Calculated properties

| Crystal | Space group | Case | expt. | Method | Remark | Result |
|---|---|---|---|---|---|---|
| GaAlP2 | P-4m2 | +3% uniaxial strain along [100] | - | PBEsol | - | energy difference ΔE with respect to the unstrained lattice 6.928 meV atom⁻¹; stress along the uniaxial loading direction (positive for tension) 3.663 GPa |
| BaCoCuP2 | I-4m2, #119 | - | - | HSE06 | - | computed energy band gap 0.00 eV |
| MoNb4N5 | P-6m2 | - | - | r2SCAN | - | enthalpy of formation -1.14 eV atom⁻¹ |
| WCo8 | I4/mmm | - | - | optB88-vdW | - | density of states within about 0.2 eV of the Fermi energy 1.298 states/eV per atom; spin polarisation near the Fermi level -49.98 %; maximum local spin moment 1.197 μ_B |
| Ba3O9Sc4 | R-3m, #166 | - | - | LDA | doubtful | me* 1.56 mₑ |
| Au4BiSb3Sr4 | P-43m, #215 | - | - | PBEsol | - | lowest optical-branch frequency at the BZ center (negative for an imaginary mode) 32.71 cm⁻¹ |
| CsLiS2Zn | I-4m2, #119 | - | - | PBEsol+D3(BJ) | - | volume per atom 21.1 A^3/atom |
| Pb5SnTe6 | C2/m, #12 | +0.75% biaxial strain in the (100) plane | - | PBEsol | - | computed energy band gap 0.37 eV |
| Pd2Si3 | P63/mmc | +1.2% uniaxial strain along [0001] | - | r2SCAN | - | mean strain normal to the load axis -0.445 % |
| SrO2 | Cmcm | +1% biaxial strain in the (001) plane | - | r2SCAN+D3(BJ) | - | computed smallest direct gap 3.315 eV |
| As12Mg4P6S | I-43m, #217 | - | - | PBEsol | - | enthalpy of formation 0.06 eV atom⁻¹ |
| In4GaAl3P8 | I-4m2 | - | - | r2SCAN | - | density ρ 3.879 g/cm^3; mean NN distance 2.426 angstrom; length of lattice vector a 8.025 angstrom; c-axis length 11.40 angstrom; average distance from the P site to its 4 nearest neighbors 2.463 angstrom |
| Ir2NbZr2 | Immm, #71 | on the lattice of Zr2NbCo2 | - | HSE06 | - | computed energy band gap 0.00 eV |
| Ag2S3SeSiSr | P1, #1 | on the lattice of BaAg2SiS3Se | - | r2SCAN | - | mean NN distance 2.385 angstrom; average distance from the Sr site to its 8 nearest neighbors 3.325 angstrom |
| AsO8SbV2 | P2, #3 | - | - | HSE06 | - | volume per atom 17.3 A^3/atom |
| GeS4Si3 | Cm, #8 | - | - | LDA | - | volume per atom 21.1 A^3/atom |
| CaN2Zr | R-3m, #166 | at 1.5 GPa | - | LDA | - | computed smallest direct gap 1.016 eV |
| monoclinic Ga2S3 | Cc | - | highest zone-centre phonon 411 cm⁻¹ (powder, infrared spectroscopy) | r2SCAN | without LO-TO splitting | ω_max(Γ) 405 cm⁻¹ |
| Ca2In4O7S | R3m, #160 | - | - | r2SCAN | - | volume per atom 15.1 A^3/atom |
| PtAu5 | C2/m | at 12 GPa | - | LDA (VWN) | - | density of states within about 0.2 eV of the Fermi energy 0.348 states/eV per atom |
| HfMnTi4 | C2/m, #12 | -3.6% biaxial strain in the (001) plane | - | r2SCAN | - | length of lattice vector a 9.247 angstrom; unit-cell parameter b 4.314 angstrom; c-axis length 5.563 angstrom; density ρ 7.408 g/cm^3; mean NN distance 2.505 angstrom; min. Hf–1NN distance 2.781 angstrom |
| BiSb3Tl4 | I4/mmm, #139 | - | - | HSE06+D3(BJ) | - | volume per atom 27.6 A^3/atom |
| AlAsInP | Pmm2, #25 | - | - | MACE-MPA-0+D3(BJ) (machine-learned potential) | - | volume per atom 24.1 A^3/atom |
| GaTaV | Imma, #74 | +1% biaxial strain in the (100) plane | - | HSE06 | - | volume per atom 15.3 A^3/atom |
| YSi2 | P6/mmm | - | - | SOGGA | - | lowest optical-branch frequency at the BZ center (negative for an imaginary mode) 149.2 cm⁻¹ |
| Ga3InSe2Te2 | R3m, #160 | +1% biaxial strain in the (0001) plane | - | DD-r2SCANH+SOC | - | computed smallest direct gap 0.862 eV |
| Na2H2ClF3 | Pm | +4.5% biaxial strain in the (001) plane | - | HSE06 | - | length of lattice vector a 5.146 angstrom; unit-cell parameter b 3.810 angstrom; c-axis length 6.514 angstrom; density ρ 1.827 g/cm^3; mean NN distance 1.478 angstrom; min. Na–1NN distance 2.263 angstrom |
| Hf2Zr2N3 | I4/mmm | on the lattice of Hf2Nb2N3 | - | PBEsol | - | room-temperature resistivity 27.5 μΩ-cm |
| AlGa3P2Sb2 | R3m, #160 | on the lattice of Ga3AlAs2Sb2 | - | HLE17 | - | computed energy band gap 0.00 eV |
| AlInN2 | P-4m2, #115 | - | - | optB88-vdW | - | volume per atom 13.3 A^3/atom |
| MoCuAl | I4mm | - | - | PET-OMAD-S (machine-learned potential) | - | volume per atom 13.7 A^3/atom |
| Al3CuPt2Y3 | P-62m, #189 | - | - | r2SCAN+rVV10 | - | enthalpy of formation -0.96 eV atom⁻¹ |